Relaxed structures from a DFT study of Ti on B's site in BN (P63/mmc)

They can include metastable forms and reference structures, such as a clean host or a free molecule. Learned potentials proposed many of the starting structures, and made any amorphous part.

A periodic cell (B47N48Ti, net moment 1 μB), relaxed in HSE06 with forces of up to 0.11 eV/Å left:
96
Lattice="3.7508 -6.4965 6.5286 -7.5016 0 6.5286 -5.001 -8.662 0" pbc="T T T"
N -3.75 -3.579 1.491
B -2.503 -2.885 1.511
N -2.523 -1.459 1.504
B -3.715 -9.425 1.633
B -2.468 -7.241 1.616
N -2.505 -5.778 1.605
B -1.258 -5.056 1.591
B -3.752 -5.013 1.57
N -1.253 -3.613 1.567
B -0.003 -2.89 1.6
N 0 -1.452 1.634
B -1.28 -0.743 1.615
N -6.364 -8.007 1.744
N -3.633 -8.025 1.747
N -5.013 -5.629 1.684
Ti -4.986 -7.175 2.746
B -3.749 -12.274 4.893
N -5.002 -11.551 4.909
N -2.5 -11.551 4.886
B -7.507 -10.108 4.905
B -5.002 -10.114 4.947
B -2.495 -10.113 4.908
N -8.752 -9.384 4.881
N -1.249 -9.385 4.875
B -8.761 -7.941 4.904
B -1.241 -7.945 4.898
N 0.001 -7.219 4.867
B 0.003 -5.776 4.885
N -1.25 -5.053 4.906
N 1.25 -5.054 4.878
B -6.254 -3.6 4.925
B -3.751 -3.601 4.928
B -1.25 -3.61 4.904
N -5.001 -2.887 4.901
N -2.501 -2.888 4.897
B -5.004 -1.44 4.879
N -6.253 -9.388 4.952
N -3.75 -9.388 4.962
B -6.274 -7.952 4.991
B -3.727 -7.954 5.009
N -7.506 -7.216 4.955
N -5 -7.216 4.99
N -2.496 -7.218 4.963
B -7.511 -5.772 4.959
B -2.492 -5.773 4.961
N -6.252 -5.05 4.992
N -3.749 -5.051 4.991
B -5.001 -5.746 5.056
B -1.259 -9.367 8.044
B -3.783 -13.729 8.144
N -6.254 -12.272 8.134
B -7.499 -11.556 8.136
B -5.002 -11.549 8.138
B -2.517 -11.498 8.12
N -9.973 -10.145 8.086
N -7.491 -10.115 8.128
N -5.005 -10.103 8.133
N -2.525 -10.062 8.058
B -8.737 -9.397 8.101
B -6.249 -9.386 8.136
B -3.766 -9.362 8.105
N -8.716 -7.953 8.088
N -6.244 -7.941 8.135
N -3.762 -7.925 8.122
N -1.265 -7.93 8.066
B -7.489 -7.221 8.121
B -5.006 -7.211 8.147
B -2.509 -7.212 8.108
B -0.013 -7.217 8.052
N -7.504 -5.777 8.137
N -5.01 -5.772 8.145
N -2.515 -5.774 8.125
N -0.037 -5.775 8.066
B -6.26 -5.052 8.146
B -3.757 -5.057 8.145
B -1.268 -5.052 8.106
N -6.253 -3.615 8.138
N -3.745 -3.622 8.136
B -4.992 -2.91 8.119
N -3.757 -12.265 8.155
B -7.506 -14.436 11.402
N -8.752 -13.716 11.393
N -6.253 -13.715 11.41
B -8.751 -12.276 11.405
B -6.254 -12.272 11.412
N -7.501 -11.551 11.395
N -5.001 -11.549 11.43
B -7.499 -10.109 11.392
B -5.002 -10.105 11.408
N -6.25 -9.385 11.382
N -3.75 -9.384 11.41
B -6.248 -7.941 11.388
B -3.751 -7.938 11.396
N -5 -7.219 11.388
N -2.501 -7.218 11.396
B -4.999 -5.775 11.401

A periodic cell (B47N48Ti, charge -1, net moment 2 μB), relaxed in HSE06 with forces of up to 0.10 eV/Å left:
96
Lattice="3.7508 -6.4965 6.5286 -7.5016 0 6.5286 -5.001 -8.662 0" pbc="T T T"
N -3.749 -3.583 1.485
B -2.507 -2.885 1.501
N -2.524 -1.46 1.487
B -3.714 -9.402 1.65
B -2.467 -7.244 1.646
N -2.501 -5.776 1.635
B -1.259 -5.055 1.596
B -3.764 -5.021 1.614
N -1.253 -3.61 1.563
B -0.004 -2.881 1.599
N -0.001 -1.446 1.644
B -1.286 -0.73 1.631
N -6.385 -8.009 1.8
N -3.621 -8.016 1.8
N -5.01 -5.633 1.765
Ti -5.001 -7.21 2.878
B -3.747 -12.275 4.901
N -4.998 -11.555 4.915
N -2.5 -11.552 4.89
B -7.5 -10.109 4.901
B -5.001 -10.115 4.948
B -2.501 -10.11 4.903
N -8.75 -9.383 4.877
N -1.251 -9.382 4.867
B -8.756 -7.937 4.905
B -1.248 -7.937 4.886
N -2.492 -7.213 4.944
N 0.004 -7.218 4.863
B -7.512 -5.77 4.945
B -2.491 -5.77 4.937
B 0.004 -5.775 4.886
N 1.253 -5.055 4.884
N -3.739 -5.048 4.949
N -1.244 -5.05 4.903
B -6.254 -3.608 4.895
B -3.749 -3.61 4.897
B -1.248 -3.609 4.901
N -5.001 -2.887 4.874
N -2.499 -2.889 4.887
B -5 -1.443 4.868
N -6.251 -9.394 4.956
N -3.751 -9.396 4.953
B -6.26 -7.945 4.964
B -3.742 -7.947 4.96
N -7.511 -7.213 4.955
B -5.001 -5.764 4.951
N -6.263 -5.047 4.951
N -5.001 -7.218 5.081
B -1.258 -9.374 8.04
B -0.014 -7.219 8.038
N -6.256 -12.273 8.127
B -7.498 -11.554 8.124
B -4.999 -11.552 8.145
N -9.974 -10.141 8.074
N -7.491 -10.114 8.119
N -5.003 -10.103 8.134
N -2.524 -10.067 8.058
B -8.739 -9.394 8.091
B -6.247 -9.387 8.129
B -3.762 -9.365 8.102
N -8.708 -7.951 8.077
N -6.239 -7.943 8.134
N -3.76 -7.926 8.123
N -1.264 -7.934 8.05
B -7.483 -7.221 8.111
B -5.003 -7.211 8.141
B -2.507 -7.216 8.095
N -7.501 -5.775 8.133
N -5.01 -5.771 8.149
N -2.519 -5.776 8.112
N -0.047 -5.777 8.05
B -3.759 -5.057 8.133
B -1.273 -5.054 8.092
B -6.259 -5.049 8.139
N -6.252 -3.611 8.133
N -3.744 -3.621 8.124
B -4.991 -2.904 8.108
B -3.789 -13.735 8.173
N -3.76 -12.268 8.185
B -2.503 -11.509 8.164
B -7.503 -14.437 11.41
N -8.75 -13.716 11.402
N -6.255 -13.713 11.414
B -8.753 -12.275 11.415
B -6.256 -12.27 11.418
N -7.504 -11.549 11.399
N -5.007 -11.544 11.431
B -7.505 -10.106 11.391
B -5.004 -10.102 11.404
N -6.254 -9.383 11.379
N -3.752 -9.382 11.399
B -6.249 -7.939 11.387
B -3.751 -7.939 11.394
N -5 -7.216 11.39
N -2.5 -7.219 11.392
B -4.997 -5.773 11.411

A periodic cell (B47N48Ti, charge -3), relaxed in HSE06 with forces of up to 0.20 eV/Å left:
96
Lattice="3.7508 -6.4965 6.5286 -7.5016 0 6.5286 -5.001 -8.662 0" pbc="T T T"
B -3.803 -5.037 1.42
N -2.517 -5.775 1.538
B -1.288 -0.654 1.49
B -3.722 -9.4 1.6
B -2.474 -7.236 1.576
B -1.272 -5.05 1.621
B -0.01 -2.864 1.643
N -0.008 -1.425 1.573
N -3.651 -7.997 1.66
N -3.761 -3.595 1.657
N -1.257 -3.603 1.658
B -2.513 -2.875 1.695
N -2.518 -1.439 1.697
Ti -5.22 -7.109 2.302
B -6.287 -7.975 4.273
B -4.997 -5.737 4.255
N -4.978 -7.237 4.394
N -6.253 -9.407 4.694
B -3.744 -7.948 4.671
N -7.516 -7.211 4.676
N -6.263 -5.045 4.671
N -3.731 -5.043 4.655
B -7.494 -10.105 4.799
B -5.013 -10.111 4.797
N -8.752 -9.382 4.832
N -3.751 -9.386 4.811
B -8.751 -7.921 4.831
N -2.497 -7.219 4.813
B -7.498 -5.776 4.755
B -2.502 -5.763 4.784
B -6.255 -3.624 4.8
B -3.743 -3.619 4.781
N -4.998 -2.889 4.814
N -5 -11.552 4.902
N -1.245 -5.054 4.906
B -1.244 -3.611 4.888
N -2.496 -2.891 4.874
B -5.004 -1.441 4.886
B -2.508 -10.127 4.999
N -1.253 -9.383 5.016
B -1.245 -7.941 4.953
N 0.003 -7.216 5.033
B 0.021 -5.759 5.036
B -3.74 -12.277 5.067
N -2.513 -11.541 5.167
N 1.243 -5.044 5.177
B -1.235 -12.271 5.645
B 2.514 -5.788 5.656
N -2.656 -14.518 7.322
N -1.254 -12.102 7.324
B -3.781 -13.768 7.869
B -2.463 -11.51 7.884
N -3.711 -12.3 8.018
N -9.974 -10.138 8.145
N -8.711 -7.951 8.122
N -6.234 -12.28 8.224
B -7.487 -11.562 8.221
B -4.968 -11.573 8.181
N -7.485 -10.119 8.193
N -4.987 -10.123 8.204
N -2.508 -10.082 8.152
B -8.736 -9.395 8.153
B -6.237 -9.398 8.198
B -3.747 -9.381 8.213
B -1.255 -9.374 8.189
N -6.236 -7.95 8.194
N -3.758 -7.936 8.244
N -1.266 -7.935 8.245
B -7.482 -7.222 8.154
B -5.001 -7.214 8.231
B -0.013 -7.224 8.208
N -7.508 -5.776 8.177
N -5.01 -5.773 8.229
N -0.03 -5.785 8.159
B -1.256 -5.063 8.235
B -6.262 -5.048 8.209
N -6.255 -3.606 8.203
N -3.738 -3.622 8.221
B -4.99 -2.905 8.192
B -2.508 -7.218 8.259
N -2.511 -5.779 8.269
B -3.756 -5.06 8.255
N -4.998 -11.546 11.432
N -3.749 -9.387 11.443
N -6.247 -13.709 11.518
B -4.997 -10.108 11.459
N -6.248 -9.384 11.484
N -2.497 -7.223 11.528
B -7.527 -14.418 11.634
B -6.256 -12.263 11.551
B -7.496 -10.119 11.575
B -6.232 -7.938 11.584
B -3.756 -7.939 11.566
N -7.479 -11.537 11.697
N -4.995 -7.244 11.703
N -8.727 -13.727 11.828

A periodic cell (B47N48Ti, charge -2, net moment 3 μB), relaxed in HSE06 with forces of up to 0.21 eV/Å left:
96
Lattice="3.7508 -6.4965 6.5286 -7.5016 0 6.5286 -5.001 -8.662 0" pbc="T T T"
B -3.75 -5.036 1.649
B -1.261 -0.731 1.604
N -2.479 -5.792 1.686
B -1.239 -5.071 1.67
N -1.233 -3.624 1.683
B 0.018 -2.893 1.67
N 0.023 -1.462 1.676
B -3.696 -9.403 1.782
B -2.457 -7.263 1.79
N -3.728 -3.593 1.776
B -2.487 -2.893 1.753
N -2.502 -1.469 1.752
N -3.629 -8.015 1.884
N -2.525 -11.542 4.837
B -8.757 -7.933 4.838
N 1.227 -5.049 4.835
B -3.765 -12.269 4.85
N -5.018 -11.546 4.878
B -7.513 -10.103 4.894
B -5.012 -10.104 4.886
B -2.513 -10.112 4.88
N -8.76 -9.384 4.881
N -6.262 -9.383 4.893
N -3.763 -9.384 4.899
N -1.255 -9.388 4.904
B -6.254 -7.939 4.874
B -3.758 -7.942 4.883
B -1.252 -7.947 4.916
N -7.501 -7.218 4.86
N -5.006 -7.22 4.903
N -2.504 -7.222 4.923
N -0.004 -7.222 4.907
B -7.501 -5.778 4.856
B -5.003 -5.782 4.892
B -2.506 -5.781 4.916
B -0.006 -5.774 4.889
N -6.251 -5.059 4.887
N -3.754 -5.057 4.916
N -1.261 -5.053 4.911
B -6.254 -3.618 4.882
B -3.758 -3.615 4.909
B -1.261 -3.609 4.902
N -5.005 -2.896 4.902
N -2.511 -2.887 4.916
B -5.013 -1.451 4.869
Ti -1.011 -13.804 6.92
N -2.597 -14.528 7.869
B -3.743 -13.754 8.032
N -1.226 -12.14 7.954
N -6.232 -12.289 8.14
N -3.735 -12.283 8.054
B -4.969 -11.571 8.12
B -2.47 -11.535 8.072
N -4.979 -10.119 8.149
N -4.989 -5.785 8.148
B -7.473 -11.57 8.155
N -9.951 -10.155 8.249
N -7.467 -10.128 8.163
N -2.5 -10.084 8.22
B -8.717 -9.409 8.226
B -6.223 -9.403 8.155
B -3.736 -9.383 8.185
N -6.216 -7.957 8.154
N -3.737 -7.941 8.178
N -1.243 -7.946 8.236
B -7.463 -7.237 8.188
B -4.978 -7.225 8.158
B -2.485 -7.227 8.196
B 0.01 -7.229 8.236
N -7.479 -5.793 8.176
N -2.493 -5.788 8.167
N -0.013 -5.79 8.191
B -6.238 -5.062 8.168
B -3.736 -5.072 8.157
B -1.242 -5.071 8.175
N -6.228 -3.625 8.181
N -3.72 -3.636 8.15
B -4.967 -2.917 8.193
B -1.237 -9.387 8.256
N -8.686 -7.966 8.251
N -8.764 -13.721 11.23
N -6.238 -13.703 11.321
B -6.247 -12.267 11.338
N -2.508 -7.246 11.35
B -7.505 -14.44 11.384
B -8.767 -12.281 11.412
N -7.496 -11.548 11.357
N -4.995 -11.549 11.369
B -7.504 -10.117 11.404
B -5.005 -10.11 11.393
N -6.254 -9.389 11.409
N -3.753 -9.397 11.395
B -3.757 -7.954 11.363
B -6.249 -7.945 11.409
N -5.007 -7.234 11.36
B -5.008 -5.772 11.382

A periodic cell (B47N48Ti, charge -2, net moment 1 μB), relaxed in HSE06 with forces of up to 0.20 eV/Å left:
96
Lattice="3.7508 -6.4965 6.5286 -7.5016 0 6.5286 -5.001 -8.662 0" pbc="T T T"
B -3.735 -5.025 1.624
B -1.267 -0.75 1.61
N -2.477 -5.793 1.676
B -1.236 -5.073 1.662
N -1.226 -3.626 1.675
B 0.023 -2.893 1.655
N 0.024 -1.459 1.662
B -3.693 -9.398 1.765
B -2.46 -7.266 1.776
N -3.725 -3.59 1.766
B -2.48 -2.899 1.75
N -2.505 -1.477 1.757
N -3.636 -8.009 1.916
B -3.766 -12.268 4.847
N -2.521 -11.543 4.835
B -8.761 -7.927 4.834
N -7.496 -7.217 4.833
B -7.501 -5.778 4.832
N 1.228 -5.049 4.832
N -5.017 -11.546 4.879
B -7.518 -10.1 4.892
B -5.013 -10.103 4.885
B -2.512 -10.107 4.88
N -8.76 -9.384 4.887
N -6.26 -9.383 4.887
N -3.761 -9.384 4.9
N -1.256 -9.387 4.901
B -6.255 -7.938 4.861
B -3.758 -7.941 4.879
B -1.254 -7.945 4.911
N -5.004 -7.22 4.893
N -2.504 -7.221 4.918
N -0.006 -7.221 4.903
B -5.005 -5.782 4.876
B -2.508 -5.78 4.906
B -0.009 -5.775 4.884
N -6.25 -5.059 4.861
N -3.755 -5.058 4.899
N -1.261 -5.054 4.904
B -6.254 -3.617 4.851
B -3.759 -3.615 4.89
B -1.263 -3.609 4.897
N -5.004 -2.901 4.868
N -2.51 -2.888 4.907
B -5.021 -1.449 4.855
Ti -1.046 -13.834 6.987
N -2.62 -14.542 7.889
N -1.219 -12.115 7.907
B -3.759 -13.757 8.062
N -3.727 -12.286 8.065
B -4.966 -11.572 8.131
B -2.469 -11.523 8.068
N -6.227 -12.287 8.155
B -7.471 -11.571 8.162
N -9.952 -10.151 8.232
N -7.465 -10.129 8.163
N -4.977 -10.121 8.152
N -2.497 -10.079 8.224
B -8.715 -9.408 8.213
B -6.221 -9.403 8.155
B -3.736 -9.38 8.191
N -8.688 -7.966 8.241
N -6.217 -7.959 8.152
N -3.737 -7.94 8.183
N -1.243 -7.944 8.242
B -7.464 -7.238 8.181
B -4.979 -7.227 8.162
B -2.486 -7.226 8.218
N -7.477 -5.793 8.172
N -4.985 -5.787 8.154
N -2.495 -5.788 8.188
N -0.02 -5.792 8.221
B -6.234 -5.065 8.163
B -3.734 -5.07 8.173
B -1.248 -5.069 8.21
N -6.226 -3.627 8.169
N -3.721 -3.632 8.156
B -4.968 -2.914 8.18
B -1.234 -9.382 8.256
B 0.008 -7.232 8.252
N -8.773 -13.71 11.282
N -6.229 -13.703 11.345
B -6.242 -12.286 11.334
N -4.995 -11.548 11.341
B -3.739 -7.95 11.348
B -8.764 -12.276 11.36
N -7.499 -11.548 11.358
B -7.504 -10.117 11.402
B -5.001 -10.112 11.365
N -6.254 -9.388 11.4
N -3.754 -9.398 11.357
B -6.249 -7.943 11.404
N -2.505 -7.253 11.358
N -5.006 -7.231 11.361
B -5.009 -5.772 11.357
B -7.501 -14.441 11.676

A periodic cell (B47N48Ti, charge +1), relaxed in DD-RSH-CAM with forces of up to 0.24 eV/Å left:
96
Lattice="3.7508 -6.4965 6.5286 -7.5016 0 6.5286 -5.001 -8.662 0" pbc="T T T"
B -3.712 -9.439 1.62
B -2.435 -7.227 1.618
N -2.497 -5.776 1.622
B -1.243 -5.051 1.608
B -3.73 -5.004 1.604
N -3.749 -3.583 1.555
N -1.25 -3.611 1.597
B -2.501 -2.889 1.562
B 0.002 -2.897 1.61
N -2.523 -1.462 1.557
N 0 -1.449 1.625
B -1.284 -0.766 1.607
N -6.376 -8.006 1.712
N -3.624 -8.016 1.721
N -5.008 -5.634 1.708
Ti -5.004 -7.22 2.56
N -5 -7.218 4.761
B -3.749 -12.273 4.903
N -2.499 -11.551 4.905
N -5.002 -11.548 4.91
B -7.512 -10.11 4.917
B -5 -10.114 4.926
B -2.489 -10.115 4.912
N -8.754 -9.383 4.905
N -6.253 -9.385 4.927
N -3.748 -9.386 4.925
N -1.247 -9.385 4.898
B -6.284 -7.958 4.926
B -3.717 -7.96 4.924
B -8.764 -7.943 4.915
B -1.237 -7.946 4.905
N -7.503 -7.219 4.926
N -2.497 -7.219 4.92
N 0.002 -7.218 4.89
B -7.509 -5.77 4.922
B -2.493 -5.771 4.921
B 0.003 -5.775 4.896
B -5.001 -5.737 4.925
N -3.75 -5.05 4.923
N -1.252 -5.052 4.904
N 1.25 -5.052 4.895
N -6.251 -5.05 4.923
B -6.255 -3.596 4.909
B -3.752 -3.598 4.915
B -1.251 -3.609 4.908
N -5.002 -2.885 4.902
N -2.501 -2.886 4.91
B -5.007 -1.44 4.898
B -3.817 -13.717 8.141
N -6.258 -12.271 8.141
B -7.503 -11.554 8.142
B -5.015 -11.543 8.142
B -2.535 -11.493 8.138
N -9.975 -10.14 8.114
N -7.493 -10.113 8.136
N -5.006 -10.101 8.134
N -2.522 -10.069 8.096
B -8.733 -9.397 8.121
B -6.25 -9.384 8.137
B -3.769 -9.363 8.117
B -1.26 -9.366 8.093
N -8.711 -7.949 8.11
N -6.24 -7.94 8.126
N -3.762 -7.928 8.119
N -1.265 -7.932 8.104
B -7.478 -7.218 8.127
B -5.003 -7.209 8.141
B -2.512 -7.212 8.122
B -0.019 -7.219 8.096
N -7.5 -5.776 8.138
N -5.01 -5.772 8.137
N -2.518 -5.775 8.131
N -0.044 -5.775 8.102
B -6.255 -5.052 8.145
B -3.76 -5.057 8.143
B -1.28 -5.05 8.124
N -6.251 -3.613 8.143
N -3.747 -3.621 8.14
B -4.99 -2.911 8.132
N -3.763 -12.267 8.154
B -7.506 -14.435 11.421
N -8.753 -13.715 11.411
N -6.253 -13.715 11.433
B -8.749 -12.275 11.423
B -6.253 -12.272 11.428
N -7.5 -11.551 11.423
N -4.999 -11.55 11.432
B -7.496 -10.109 11.418
B -5.001 -10.104 11.421
N -6.249 -9.384 11.411
N -3.751 -9.382 11.422
B -6.248 -7.941 11.413
B -3.753 -7.937 11.416
N -5.001 -7.217 11.413
N -2.502 -7.217 11.42
B -5 -5.774 11.416

A periodic cell (B47N48Ti, net moment 1 μB), relaxed in DD-RSH-CAM with forces of up to 0.15 eV/Å left:
96
Lattice="3.7508 -6.4965 6.5286 -7.5016 0 6.5286 -5.001 -8.662 0" pbc="T T T"
N -3.751 -3.579 1.515
B -2.506 -2.884 1.531
N -2.525 -1.46 1.519
B -3.707 -9.426 1.605
B -2.461 -7.244 1.595
N -2.504 -5.778 1.601
B -1.258 -5.056 1.594
B -3.759 -5.014 1.573
N -1.253 -3.612 1.578
B -0.003 -2.888 1.6
N 0.002 -1.45 1.617
B -1.284 -0.738 1.584
N -6.371 -8.002 1.67
N -3.621 -8.029 1.695
N -5.018 -5.626 1.674
Ti -4.988 -7.205 2.686
B -3.749 -12.274 4.901
N -2.5 -11.551 4.898
N -5.002 -11.549 4.914
B -7.51 -10.108 4.917
B -2.493 -10.114 4.922
N -8.753 -9.383 4.898
N -1.249 -9.385 4.896
B -8.762 -7.942 4.915
B -1.24 -7.945 4.912
N -4.999 -7.217 4.936
N 0.001 -7.219 4.882
B 0.003 -5.775 4.893
N -1.251 -5.053 4.91
N 1.25 -5.053 4.885
B -6.254 -3.599 4.922
B -3.752 -3.6 4.925
B -1.251 -3.609 4.909
N -5.002 -2.886 4.906
N -2.502 -2.886 4.908
B -5.006 -1.44 4.891
B -5.002 -10.113 4.95
N -6.253 -9.385 4.954
N -3.749 -9.386 4.967
B -6.276 -7.953 4.979
B -3.723 -7.956 5.011
N -7.504 -7.217 4.954
N -2.497 -7.219 4.962
B -7.509 -5.771 4.95
B -2.494 -5.771 4.952
B -5.001 -5.744 5.017
N -6.252 -5.05 4.971
N -3.75 -5.05 4.969
B -3.791 -13.73 8.119
N -6.255 -12.272 8.134
N -3.759 -12.264 8.147
B -7.498 -11.557 8.137
B -5.003 -11.549 8.139
B -2.517 -11.493 8.12
N -9.968 -10.149 8.087
N -7.488 -10.116 8.131
N -5.005 -10.102 8.134
N -2.527 -10.058 8.068
B -8.733 -9.399 8.103
B -6.247 -9.386 8.136
B -3.767 -9.361 8.108
B -1.26 -9.366 8.063
N -8.709 -7.953 8.088
N -6.241 -7.941 8.129
N -3.763 -7.924 8.118
N -1.267 -7.93 8.081
B -7.485 -7.22 8.118
B -5.005 -7.21 8.142
B -2.51 -7.211 8.112
B -0.017 -7.218 8.065
N -7.503 -5.777 8.134
N -5.01 -5.772 8.138
N -2.517 -5.774 8.125
N -0.044 -5.776 8.069
B -6.26 -5.051 8.142
B -3.757 -5.057 8.142
B -1.271 -5.052 8.109
N -6.252 -3.615 8.136
N -3.744 -3.624 8.136
B -4.99 -2.911 8.12
B -7.506 -14.436 11.415
N -8.752 -13.715 11.399
N -6.252 -13.715 11.421
B -8.751 -12.276 11.419
B -6.254 -12.272 11.423
N -7.501 -11.55 11.41
N -5 -11.549 11.435
B -7.498 -10.109 11.411
B -5.001 -10.105 11.418
N -6.25 -9.384 11.399
N -3.75 -9.383 11.418
B -6.248 -7.941 11.403
B -3.752 -7.937 11.409
N -5.001 -7.218 11.399
N -2.501 -7.218 11.407
B -4.999 -5.774 11.412

A periodic cell (B47N48Ti, charge -1, net moment 2 μB), relaxed in DD-RSH-CAM with forces of up to 0.10 eV/Å left:
96
Lattice="3.7508 -6.4965 6.5286 -7.5016 0 6.5286 -5.001 -8.662 0" pbc="T T T"
N -3.75 -3.577 1.496
B -2.508 -2.884 1.513
N -2.529 -1.462 1.498
B -3.709 -9.404 1.628
B -2.463 -7.247 1.624
N -2.499 -5.776 1.623
B -1.259 -5.056 1.596
B -3.765 -5.016 1.595
N -1.252 -3.61 1.569
B -0.003 -2.88 1.599
N 0 -1.447 1.632
B -1.29 -0.731 1.611
N -6.39 -8.012 1.746
N -3.613 -8.021 1.747
N -5.009 -5.624 1.712
Ti -5.001 -7.208 2.841
B -3.747 -12.275 4.905
N -4.999 -11.554 4.918
N -2.5 -11.552 4.896
B -7.503 -10.108 4.91
B -2.499 -10.111 4.911
N -8.751 -9.383 4.889
N -1.251 -9.383 4.882
B -8.757 -7.938 4.91
B -1.247 -7.939 4.898
N -2.493 -7.214 4.947
N 0.002 -7.218 4.876
B -7.511 -5.769 4.942
B -2.492 -5.77 4.939
B 0.004 -5.775 4.894
N -1.245 -5.051 4.908
N 1.253 -5.055 4.889
N -6.261 -5.047 4.945
N -3.741 -5.048 4.946
B -6.254 -3.606 4.9
B -3.75 -3.608 4.904
B -1.249 -3.609 4.907
N -5.001 -2.887 4.884
N -2.499 -2.888 4.898
B -5.001 -1.442 4.881
B -5.001 -10.115 4.95
N -6.251 -9.393 4.957
N -3.751 -9.394 4.955
B -6.263 -7.947 4.97
B -3.74 -7.948 4.972
N -7.509 -7.213 4.951
B -5.001 -5.762 4.952
N -5.001 -7.219 5.067
B -1.26 -9.37 8.047
B -0.018 -7.219 8.046
B -3.79 -13.738 8.15
N -6.256 -12.273 8.127
B -7.497 -11.556 8.127
B -4.997 -11.553 8.14
B -2.501 -11.506 8.14
N -9.969 -10.145 8.078
N -7.488 -10.116 8.122
N -5.003 -10.104 8.132
N -2.525 -10.062 8.059
B -8.734 -9.396 8.093
B -6.245 -9.388 8.129
B -3.763 -9.365 8.102
N -8.703 -7.953 8.079
N -6.239 -7.943 8.132
N -3.762 -7.926 8.121
N -1.269 -7.931 8.062
B -7.482 -7.221 8.112
B -5.004 -7.211 8.136
B -2.512 -7.213 8.1
N -7.5 -5.775 8.131
N -5.009 -5.772 8.144
N -2.52 -5.775 8.114
N -0.051 -5.778 8.055
B -3.76 -5.056 8.133
B -1.274 -5.054 8.096
B -6.259 -5.05 8.137
N -6.251 -3.613 8.132
N -3.744 -3.622 8.127
B -4.99 -2.906 8.111
N -3.761 -12.267 8.166
B -7.504 -14.436 11.419
N -8.75 -13.715 11.405
N -6.254 -13.713 11.419
B -8.752 -12.275 11.424
B -6.255 -12.271 11.424
N -7.503 -11.549 11.408
N -5.006 -11.545 11.433
B -7.503 -10.106 11.406
B -5.003 -10.103 11.412
N -6.253 -9.383 11.393
N -3.752 -9.382 11.408
B -6.249 -7.939 11.401
B -3.751 -7.938 11.405
N -5 -7.218 11.399
N -2.5 -7.218 11.402
B -4.997 -5.774 11.418

A periodic cell (B47N48Ti, charge -3), relaxed in DD-RSH-CAM:
96
Lattice="3.7508 -6.4965 6.5286 -7.5016 0 6.5286 -5.001 -8.662 0" pbc="T T T"
B -3.797 -5.033 1.415
N -2.516 -5.777 1.545
B -1.291 -0.673 1.462
B -3.718 -9.402 1.617
B -2.47 -7.239 1.6
B -1.271 -5.053 1.618
N -3.76 -3.593 1.64
N -1.256 -3.605 1.646
B -0.009 -2.866 1.634
N -0.006 -1.427 1.57
N -3.639 -8.004 1.706
B -2.512 -2.878 1.677
N -2.521 -1.443 1.669
Ti -5.217 -7.106 2.34
B -6.284 -7.972 4.281
B -4.995 -5.74 4.262
N -4.974 -7.238 4.445
N -6.254 -9.411 4.699
B -3.742 -7.949 4.702
N -7.52 -7.21 4.696
N -6.266 -5.043 4.686
N -3.727 -5.041 4.668
B -7.495 -10.105 4.793
B -5.015 -10.111 4.81
N -8.755 -9.381 4.822
N -3.749 -9.389 4.828
B -8.752 -7.92 4.838
N -2.492 -7.219 4.824
B -7.498 -5.777 4.773
B -2.502 -5.762 4.794
B -6.256 -3.625 4.804
B -3.744 -3.618 4.777
N -5 -2.887 4.804
N -5 -11.553 4.912
N -1.244 -5.053 4.908
B -1.244 -3.61 4.886
N -2.496 -2.89 4.86
B -5.006 -1.44 4.878
B -2.507 -10.127 5.01
N -1.25 -9.385 5.024
B -1.243 -7.942 4.959
N 0.005 -7.216 5.038
B 0.02 -5.76 5.042
B -3.741 -12.276 5.079
N -2.514 -11.541 5.182
N 1.241 -5.044 5.19
B -1.234 -12.273 5.656
B 2.515 -5.788 5.665
N -2.655 -14.52 7.343
N -1.252 -12.101 7.345
B -3.787 -13.763 7.847
B -2.473 -11.502 7.854
N -3.717 -12.294 7.996
N -9.971 -10.139 8.148
N -2.51 -10.079 8.125
N -8.709 -7.952 8.134
N -0.032 -5.784 8.132
N -6.236 -12.279 8.2
B -7.487 -11.562 8.206
B -4.971 -11.57 8.158
N -7.483 -10.12 8.19
N -4.989 -10.12 8.19
B -8.733 -9.397 8.159
B -6.237 -9.396 8.191
B -3.749 -9.379 8.193
B -1.256 -9.372 8.165
N -6.236 -7.949 8.195
N -3.758 -7.935 8.228
N -1.267 -7.934 8.218
B -7.482 -7.222 8.157
B -5.002 -7.214 8.22
B -2.51 -7.216 8.234
B -0.015 -7.223 8.179
N -7.507 -5.776 8.176
N -5.009 -5.773 8.217
N -2.512 -5.777 8.242
B -3.756 -5.059 8.235
B -1.258 -5.062 8.207
B -6.261 -5.049 8.2
N -6.254 -3.607 8.192
N -3.739 -3.622 8.204
B -4.989 -2.905 8.183
N -5 -11.545 11.443
N -3.75 -9.386 11.448
N -6.251 -13.709 11.527
B -4.997 -10.108 11.47
N -6.247 -9.384 11.5
N -2.499 -7.222 11.531
B -7.529 -14.417 11.641
B -6.255 -12.263 11.563
B -7.494 -10.12 11.588
B -6.231 -7.939 11.593
B -3.757 -7.939 11.571
N -7.478 -11.537 11.713
N -4.995 -7.244 11.716
N -8.729 -13.727 11.839
